formula, space group, case, method, remark, result, experiment
InScY2N4, Cm, -, PBE, -, E_form -1.23 eV/atom, -
AlInCu(110) slab, Fmmm, 6.6 Å film, PBEsol, -, electronic DOS in a window of about ±0.2 eV centered on the Fermi energy 0.371 states/eV per atom, -
Zr2HfCN2(001) slab, Immm, 19.6 Å film, vdW-DF-cx, doubtful: it includes the strain energy of another functional's geometry, surface energy per unit area 2.82 J/m^2, -
BeSO4, I-4, "neutral Be_i, 30-atom cell, from the pure elements", PBEsol+D3, doubtful: it includes the strain energy of another functional's geometry, formation energy -0.11 eV, -
Ni2CoSi6(11-20) slab, P-3m1, 3.8 Å film, PBE, -, electron work function 4.42 eV, -
tetragonal SrTiO3, I4/mcm, -, PBE, doubtful: it includes the strain energy of another functional's geometry, E_form -3.12 eV/atom, SrTiO3 (Pm-3m): formation enthalpy = -1672.4 kJ/mol (298 K)
MgMn6Sn6, P6/mmm, -, WC, -, magnetization M 1.19 μ_B/atom, -
ZrTe2, P-3m1, under +1.5% of biaxial strain in the (0001) plane, r2SCAN, -, electronic DOS in a window of about ±0.4 eV centered on the Fermi energy 0.259 states/eV per atom, -
cubic SnMg2(110) slab, -, 14.3 Å film, r2SCAN, -, VBM depth below vacuum 3.86 eV, -
Cu3TaSe4, P-43m, -, HSE06, -, computed widest gap in the density of states around EF 2.429 eV; computed energy gap between occupied and unoccupied states 2.429 eV, "band gap = 2.36 eV (powder, optical measurement)"
FeW3, Fm-3m, -, EAM (force field), -, polycrystalline shear modulus in the Voigt-Reuss-Hill approximation 125.6 GPa; modulus of elasticity (Hill average) 323.4 GPa; elastic constant C11 394.7 GPa; elastic constant C12 182.6 GPa; elastic constant C44 140.7 GPa; polycrystalline Poisson's ratio ν (Hill average) 0.287, -
As4P, Cm, "neutral As vacancy (site 4 of 8), 30-atom cell", PBE+D3(BJ), -, electronic DOS in a window of about ±0.4 eV centered on the Fermi energy 0.270 states/eV per atom, -
rutile SnO2, P42/mnm, "(001) surface, 8.0 Å film", r2SCAN, -, electron affinity (EA) 5.67 eV, "SnO2 (rutile, P42/mnm): electron affinity = 4.5 eV (approximate, from conduction band minimum versus vacuum)"
SnGe3, P63mc, "Ga_Ge (next to 3 Ge and 1 Sn), 4.17% Ga", WC, -, electronic DOS in a window of about ±0.4 eV centered on the Fermi energy 0.132 states/eV per atom, -
BiSb3O4Br4, -, atomically thin sheet, WC, doubtful, VBM depth below vacuum 6.64 eV, -
ZnO, P42/mnm, "(100) surface, 11.0 Å film", PBEsol, -, electron affinity (EA) 4.76 eV, ZnO (P63mc): electron affinity = 4.17 eV (from conduction band minimum versus vacuum)